Calculated properties

LDA (VWN) predicts that PbHfSe$_{3}$ (space group Pm$\bar{3}$m, No. 221) has a calculated band-gap energy of 0.00 eV.
MACE-MPA-0 (machine-learned potential) predicts that Ru$_{2}$IrO$_{6}$ (space group P$\bar{3}$m1, No. 164) has an elastic stiffness constant C$_{44}$ of 163.8 GPa, a polycrystalline Poisson's ratio ν (Hill average) of 0.332, a longitudinal wave velocity of the polycrystalline aggregate of 7.162 km/s, a polycrystalline shear wave velocity of 3.590 km/s and a Debye temperature from elastic constants of 560.2 K.
r2SCAN+rVV10 gives Ga$_{2}$SeTe$_{2}$ (space group R$\bar{3}$m, No. 166) (remark: doubtful: it relaxed to a cell whose proportions differ from the given one's by over 8%) an elastic stiffness constant C$_{33}$ of 37.33 GPa, an elastic stiffness constant C$_{44}$ of 10.18 GPa and a polycrystalline Poisson's ratio ν (Hill average) of 0.342.
r²SCAN predicts that alpha-WB ((110) in-plane biaxial strain of +0.5%) has a density of electronic states g(E) within roughly 0.2 eV on either side of the Fermi level of 0.284 states/eV per atom, a total energy per atom referenced to zero strain of 1.190 meV/atom and a mean biaxial stress (tension positive) of 3.745 GPa.
HSE06+D3 predicts that C$_{7}$H$_{6}$Cl$_{4}$N$_{2}$O$_{2}$ (space group Cc, No. 9) (at a pressure of 4 GPa) has a longest C bond length in the first coordination shell of 1.554 Å and a volumetric strain of -16.88 %.
MACE-MPA-0 (machine-learned potential) gives IrCo5Ni (space group Cmmm) (+1% biaxial strain in the (100) plane) a total energy per atom referenced to zero strain of 2.148 meV/atom and a mean biaxial stress (tension positive) of 2.883 GPa.
GGA-PBEsol gives La$_{2}$SbSe (space group Imma, No. 74) a heat of formation of -1.63 eV per atom.
GGA-PBEsol gives Zn3CdGa2N2O4 (space group P1) (-1.5% uniaxial strain along [100]) a cell volume per atom of 12.3 A^3/atom.
vdW-DF-cx gives NaLa$_{2}$TlS$_{4}$ (space group P2/m, No. 10) a hole effective mass m$_{h}$* harmonically averaged over directions of 0.406 m0.
r²SCAN predicts that W$_{3}$Ag$_{2}$Ni (space group P4/mmm, No. 123) has a B$_{0}$ of 223 GPa.
PET-OMat-S (machine-learned potential) predicts that Cs$_{3}$MoO$_{8}$ (space group I$\bar{4}$2m, No. 121) has an elastic stiffness constant C$_{44}$ of 8.65 GPa, a polycrystalline Poisson's ratio ν (Hill average) of 0.329, a longitudinal wave velocity of the polycrystalline aggregate of 2.994 km/s, a polycrystalline shear wave velocity of 1.512 km/s and a Debye temperature from elastic constants of 185.8 K.
GGA-PBEsol predicts that Li$_{2}$YScS$_{4}$ (space group P2/m, No. 10) has a lowest zone-center optical phonon frequency (negative if imaginary) of 97.91 1/cm.
MS0 gives U$_{2}$Cr$_{3}$Si (space group P6$_{3}$/mmc, No. 194) a density of electronic states g(E) within roughly 0.4 eV on either side of the Fermi level of 1.330 states/eV per atom.
HSE predicts that In5Al3As4Sb4 (space group R3m) has a calculated band-gap energy of 0.16 eV.
vdW-DF-cx predicts that BaZn$_{2}$Bi$_{2}$ (space group P$\bar{3}$m1, No. 164) has a density of electronic states g(E) within roughly 0.2 eV on either side of the Fermi level of 0.086 states/eV per atom.
SevenNet-0 (machine-learned potential) predicts that Pd$_{5}$AgSe (space group P4/mmm, No. 123) has a heat of formation of -0.14 eV per atom.
PET-OMat-S (machine-learned potential) gives Cr$_{2}$NiZn (space group P4/mmm, No. 123) a heat of formation of 0.11 eV per atom.
When unstrained Ag2SnSe3 (phase not stated) is measured, the band gap is 0.81 eV (293 K, photoelectric gap, photoconductivity). r²SCAN gives Ag$_{2}$SnSe$_{3}$ (space group Cmc2$_{1}$, No. 36) ((001) in-plane biaxial strain of -4.5%) a calculated band-gap energy of 0.00 eV.
PET-OMat-S (machine-learned potential) gives Ti2CrCoPt2Al2 (space group Pmmm) (+0.75% uniaxial strain along [100]) a total energy per atom referenced to zero strain of 0.530 meV/atom and a uniaxial stress (+ tensile, − compressive) of 1.579 GPa.
HSE predicts that Ca$_{2}$NiLi$_{3}$Ga$_{4}$ (space group P$\bar{4}$m2, No. 115) has a density of electronic states g(E) within roughly 0.2 eV on either side of the Fermi level of 0.405 states/eV per atom.
r²SCAN gives EuMg$_{2}$ (space group P6/mmm, No. 191) (remark: doubtful: it includes the strain energy of another functional's geometry) a heat of formation of -0.07 eV per atom.
r²SCAN gives Cr$_{3}$Hf$_{4}$ (space group I4/mmm, No. 139) a volumetric mass density of 11.78 g/cm³, a mean nearest-neighbour distance of 2.736 Å, a lattice constant a of 3.082 Å, a unit-cell parameter c of 25.82 Å and an average Hf-site bond length (14 nearest neighbors) of 3.108 Å.
GGA-PBEsol gives LiIO3 (space group P63) (+2% uniaxial strain along [0001], other dimensions held) a total energy per atom referenced to zero strain of 0.578 meV/atom and a uniaxial stress (+ tensile, − compressive) of 1.148 GPa.
Experimentally, GaSe (P63mc) has a band gap of 3.5 eV (film, 1 layer, 77 K, scanning tunnelling spectroscopy). HSE06+D3 predicts that δ-GaSe (space group P6$_{3}$mc, No. 186) (uniaxial [1$\bar{1}$00] strain of +1.2%) has a calculated band-gap energy of 1.80 eV.
SevenNet-0 (machine-learned potential) predicts that BaAuCdGe2 (space group I-4m2) has a heat of formation of -0.47 eV per atom.
TM predicts that Mo$_{4}$Cr$_{3}$WMn$_{4}$Ga$_{4}$ (space group P$\bar{4}$3m, No. 215) (remark: doubtful) has a density of electronic states g(E) within roughly 0.4 eV on either side of the Fermi level of 0.669 states/eV per atom, a spin polarization P close to the Fermi level of -61.79 % and a maximum local spin moment of 1.459 μ_B.
Experiment gives unstrained Ba2MgUO6 (Fm-3m) a = 8.381 Å (experimental value quoted from Galasso). r²SCAN gives Ba2MgUO6 (space group Fm-3m) (+2% biaxial strain in the (111) plane) a lattice constant a of 8.469 Å, a volumetric mass density of 6.927 g/cm³, a mean nearest-neighbour distance of 2.268 Å, a shortest Ba–X distance (X in the first shell) of 2.948 Å, a longest Ba bond length in the first coordination shell of 3.026 Å and a lattice strain perpendicular to the (111) planes of -1.250 %.
SOGGA11 predicts that Cu$_{6}$ZnGa (space group P$\bar{6}$m2, No. 187) has a cell volume per atom of 13.3 A^3/atom.
HSE predicts that U$_{3}$ReO$_{12}$ (space group Im$\bar{3}$m, No. 229) (+2.25% biaxial strain in (110), no Poisson relaxation) has a magnetic moment per atom of 0.06 Bohr magnetons per atom.
r²SCAN gives RuNiCu$_{9}$Al (space group P3m1, No. 156) a calculated band-gap energy of 0.00 eV.
DFT-LDA predicts that Cu$_{6}$CoNi (space group P$\bar{6}$m2, No. 187) has a magnetic moment per atom of 0.19 Bohr magnetons per atom.
HSE gives Fe$_{2}$PtAl$_{3}$ (space group P4/mmm, No. 123) (under uniaxial strain of +2% in the [100] direction, other dimensions fixed) a magnetic moment per atom of 0.61 Bohr magnetons per atom.